DFT-r2SCAN run on BaAgO2 (space group P4/mmm, No. 123) finished: net magnetic moment μ = 0.0 Bohr magnetons per atom
Boltzmann equation in the hybrid HSE06 run on BaCu2O2 (space group I41/amd) finished: relative coherence contribution to the lattice thermal conductivity at 300 K (BTE, HSE06) = 12.91 %, κ_L anisotropy (max/min) at 300 K from the HSE06 phonon BTE = 1.55, κ_L along the lowest-κ_L direction (HSE06, 300 K) = 1.84 W/m·K, average phonon linewidth-to-frequency ratio at 300 K from the Boltzmann transport equation with HSE06 = 4.71 %, average κ_L at 300 K (HSE06, BTE) = 2.51 W/m·K
DFT-r2SCAN run on L12 Cu3Ag (space group Pm-3m, No. 221) finished: modulus of rigidity = 44 GPa, Young's modulus of elasticity = 119 GPa
DFT-PBEsol run on Hf4TiN4(001) surface (space group I4/m, No. 87) finished: γ_surf = 1.7 J m⁻²
DFT-r2SCAN run on SrTa2Os2 (space group I4/mmm, No. 139) finished: crystallographic density D_x = 13.02 g/cm^3, ΔE vs. competing phases = 171 meV per atom, atomization energy per atom = 6.88 eV atom⁻¹, density of states at the Fermi energy = 0.78 per eV per atom
r²SCAN+rVV10 run on CaBi2Ta2O9 (space group Cmc21), (311) surface finished: γ_surf = 1.2 J m⁻²
DFT-r2SCAN run on trigonal elemental selenium finished: modulus of rigidity = 8 GPa, Young's modulus of elasticity = 19 GPa; vs lab value: shear modulus 6.6 GPa (trigonal gray, polycrystal), Young's modulus 23.4 GPa (trigonal, isotropic value calculated from elastic data)
DFT-r2SCAN run on Sc3TiO6(12-32) surface (space group R-3, No. 148) finished: γ_surf = 1.5 J m⁻²
G0W0@r²SCAN run on AuGeTe (space group P3m1, No. 156) finished: G0W0 electron lifetime at 2 eV = 11.4 fs, G0W0 electron inelastic scattering length at 2 eV = 13.0 nm, G0W0 electron inelastic scattering length at 5 eV = 2.6 nm, inelastic lifetime τ of 2 eV holes in the G0W0 approximation = 7.1 fs, G0W0 hole inelastic mean free path at 2 eV = 6.7 nm
optB86b-vdW run on Mg2NF (space group I4_1/amd, No. 141) finished: V/N = 11 Å³ per atom; vs lab value: volume 11.00 Å³/atom (diffraction)
DFT-r2SCAN run on Zr4Cu2In5 (space group P2/m), (10-3) surface finished: γ_surf = 1.3 J m⁻²
DFT-r2SCAN run on Hf3GaC2(0001) surface (space group P6_3/mmc, No. 194) finished: γ_surf = 2.2 J m⁻²
DFT-r2SCAN run on KPt2In5 (space group Immm, No. 71) finished: net magnetic moment μ = 0.0 Bohr magnetons per atom
r²SCAN, from the optical spectrum run on Fe5Pt4 (space group I4/mmm, No. 139) finished: intraband plasma energy ħω_p = 5.65 eV
DFT-r2SCAN run on Ca3Pd2Ga2 (space group Pbcm, No. 57) finished: second-largest principal plasma energy ħω_p as a fraction of the largest = 0.68, solar absorption efficiency of a flat surface = 36 %, T_vis (daylight, 10 nm thick film) = 34 %, localised surface plasmon Q factor (−ε_1/ε_2) for 633 nm light = 0.66, reflectance R at λ = 633 nm = 66 %, ΔR between polarizations at 633 nm = 18 points
r²SCAN+rVV10 run on Ag2InGaTe4 (space group I-4, No. 82) finished: V/N = 32 Å³ per atom
TASK run on Ba2Sn3O8 (space group C2/m, No. 12) finished: calculated band gap = 4.0 eV
DFT-HSE06 run on SrMg2P2 (space group P-3m1, No. 164) finished: V/N = 23 Å³ per atom
TASK run on Li2CdGeO4 (space group Pmn21) finished: calculated offset of the lowest direct gap above the band gap from the TASK meta-GGA = 0.17 eV
derived from displacements and Berry phases for the dielectric response (r²SCAN+U) run on VSb2O5 (space group Pnma) finished: lowest polar transverse optical phonon frequency ω_TO = 45 cm-1
r²SCAN+U run on CuCdMn2O6 (space group C2/m, No. 12), temperature: 300 finished: Γ_4ph/Γ_total of heat-carrying phonons at 300 K (r2SCAN+U, BTE) = 6.7 %, phonon mean free path at 50% cumulative lattice thermal conductivity at 300 K (BTE, r2SCAN+U) = 17.6 nm
Meep, on r²SCAN run on MnAl3 (space group I4/mmm, No. 139), gap: HSE06, wavelength: 365, period: 100, width: 30, height: 150 finished: wire-grid polarizer extinction ratio at 365 nm = 41.4 dB, transmittance of the wire-grid polariser at a wavelength of 365 nm = 63 %
r²SCAN+rVV10 run on InGa2Sb3 (space group Cc) finished: κ_lat along the a axis at 300 K from the phonon Boltzmann equation in r2SCAN = 14.13 W/m·K, lattice contribution to the thermal conductivity along b at 300 K (Boltzmann transport, r2SCAN meta-GGA) = 12.56 W/m·K, lattice thermal conductivity along the c axis at 300 K (BTE, r2SCAN) = 13.36 W/m·K, phonon mean free path at 50% cumulative lattice thermal conductivity at 300 K (BTE, r2SCAN) = 343.6 nm, isotopically pure average lattice thermal conductivity at 300 K (r2SCAN, BTE) = 13.43 W/m·K, four-phonon scattering rate of heat-carrying phonons normalized to their total rate at 300 K (Boltzmann equation, r2SCAN functional) = 13.9 %
r²SCAN, from the optical spectrum run on Ni3Cu5 (space group Cmmm, No. 65) finished: intraband plasma energy ħω_p = 4.85 eV
DFT-r2SCAN run on CaCu2In (space group Pmma, No. 51) finished: V/N = 19 Å³ per atom
DFT-HSE06 run on tungsten sulfide selenide (space group P-3m1, No. 164) finished: calculated E_g (direct) = 2.17 eV; vs lab value: WSeS (alloy, P63/mmc): optical gap 1.77 eV (1 layer, micro-photoluminescence peak)
the Wannier-Mott model (on r²SCAN's masses and permittivity) run on Zn2SnGeN4 (space group Pmn2_1, No. 31) (remark: by the Wannier-Mott model) finished: calculated exciton binding energy E_b accounted for in the optical band gap = 0.03 eV
DFT-r2SCAN run on K2Zn3SiAs4 (space group C222) finished: formation enthalpy = -0.4 eV atom⁻¹
r²SCAN+rVV10 run on Rb2Sn2S3 (space group P2_1/c, No. 14) finished: formation enthalpy = -0.9 eV atom⁻¹
DFT-r2SCAN run on SrAg2SiTe4 (space group I222, No. 23) finished: formation enthalpy = -0.6 eV atom⁻¹
DFT-HSE06 run on Sc2GeTe4 (space group R-3m, No. 166) finished: calculated E_g (direct) = 1.62 eV, bandgap calculated with spin–orbit coupling (SOC) = 1.24 eV, crystallographic density D_x = 5.30 g/cm^3, ΔE vs. competing phases = 78 meV per atom
r²SCAN+U run on Ni3Mo2O8(TeO3) (space group C2/m, No. 12) finished: site magnetic moment (max.) = 1.70 Bohr magnetons, μ_0M = 0.00 T, magnetic energy difference ΔE = E_other − E_FM (lowest-energy other order) = -2 meV per magnetic atom